First-principles data

compound	space group	case	functional	remark	lattice thermal conductivity along the c axis at 300 K [W/(m K)]	experimental value
1T-SnSe2	P-3m1	at 1 GPa	r2SCAN+D3(BJ)	doubtful	1.995	SnSe2 (P-3m1) at ambient pressure: thermal conductivity = 0.9 W/(m K) (single crystal, along c, 300 K, laser flash)
GaB2As3	P3m1, trigonal	-	DFT (r2SCAN)	doubtful	37.87	-